Compound & Symmetry & System & lab value & Method & Result \\
\hline
InSb & Cmcm & - & InSb (F-43m): formation enthalpy -30.5 kJ/mol, or -0.158 eV/atom & PET-MAD-S 1.6 (machine-learned potential) & energy of formation -0.05 eV per atom \\
ordered Hf$_{1.5}$Ti$_{1.5}$Ni$_{2}$Zn & I4/mmm & I4/mmm configuration, 100% heteroatomic pairs & - & PET-OMat-S (machine-learned potential) & energy of formation -0.31 eV per atom \\
Y$_{5}$O$_{7}$ & C2/m & +3% [010] uniaxial strain & - & r2SCAN & volume 13.9 Å³ per atom \\
Au$_{2}$AgK$_{2}$FrP$_{2}$ & C2/m & - & - & PBEsol & volume 27.2 Å³ per atom \\